With AM05, we obtain for tetragonal CaRbCsCl4 (No. 107) a formation energy of -2.1 eV/atom.
With PBEsol, we obtain for Lu3FeSb (Pm-3m) (remark: doubtful) a mean distance to the nearest neighbour of 2.666 Å.
With r2SCAN, we obtain for BaPbHgO2Br2 (Cm) a volume of 25 Å³/atom.
With HSE06, we obtain for rhombohedral TiN (No. 160) a density of states within about 0.2 eV of the Fermi level of 0.089 states/eV per atom.
With mBJ, we obtain for monoclinic AlIn2P2As (No. 8) a mean electron effective mass of 0.14 m_e.
Calculations on Hf2MnRh (P4/mmm) with PET-OMat-S (machine-learned potential) yield a volume of 16 Å³/atom.
Calculations on cubic InCuNiTi (No. 216) with PBEsol yield a volume of 14 Å³/atom.
Calculations on monoclinic LuLaS2F2 (No. 12) with PBEsol yield a mean electron effective mass of 0.42 m_e.
In experiments on CaF2 (Fm-3m), the volume is 13.59 Å³/atom (diffraction). Calculations on cubic CaF2 (No. 225) with r2SCAN yield a volume of 13 Å³/atom.
With LAK, we obtain for tetragonal Cd2TeO (No. 115) a calculated band gap of 0.0 eV.
Calculations on rhombohedral AuLi4Br5 (No. 160) with B3PW91 yield a calculated band gap of 2.9 eV.
With PET-MAD-S 1.6 (machine-learned potential), we obtain for trigonal SnSi7 (No. 156) ((0001) biaxial strain, ε = +1.2%) a volume of 22 Å³/atom.
With r2SCAN, we obtain for Zr5WC3 (P3m1) a volume of 16 Å³/atom.
Calculations on monoclinic Zn3SeTeS (No. 9) with SevenNet-0+D3(BJ) (machine-learned potential) yield a transverse speed of sound in a polycrystal of 1.791 km/s and an elastic Debye temperature of 210.6 K.
Calculations on orthorhombic Al2BaO4 (No. 40) ((001) biaxial strain, ε = -1%) with r2SCAN (remark: without LO-TO splitting) yield a highest zone-center phonon frequency of 962 cm-1.
With r2SCAN, we obtain for rhombohedral Sn6AuNi5 (No. 148) a lattice constant a of 6.965 Å, a lattice constant c of 15.33 Å, a density of 9.304 g/cm³, a mean distance to the nearest neighbour of 2.553 Å, a shortest distance from Au to its first shell of neighbours of 2.574 Å and a longest distance from Au to its first shell of neighbours of 2.784 Å.